Calculated properties

HfO2 in P6_422 by PET-OMAD-S (machine-learned potential) => volume 24.3 Å³ per atom; vs expt.: HfO2 (P21/c): volume 11.53 Å³/atom (diffraction)
K4PtPdF12 in R-3m by PBE => volume 16.9 Å³ per atom
IrNiSi2 in Pmm2, (001) in-plane biaxial strain of -1% by PBEsol => volume 12.3 Å³ per atom
GeSi2N4 in P21/m by PBE => volume 11.4 Å³ per atom